Simulation summary

Measurements on Mg2Pb (Fm-3m) at ambient pressure find a volume of 26.38 Å³/atom (293 K, diffraction). Calculations on antifluorite Mg2Pb (pressure: 2 GPa) with EAM (force field) yield a V/N of 28.9 Å³/atom.
With PET-OMat-S (machine-learned potential), we obtain for LaPtSb (F-43m) a V/N of 26.9 Å³/atom.
Calculations on HfTiVN3 (P3m1) with PET-OMat-S (machine-learned potential) yield a V/N of 10.1 Å³/atom.
With PBE, we obtain for Ru5Pt (P-6m2) a V/N of 14.1 Å³/atom.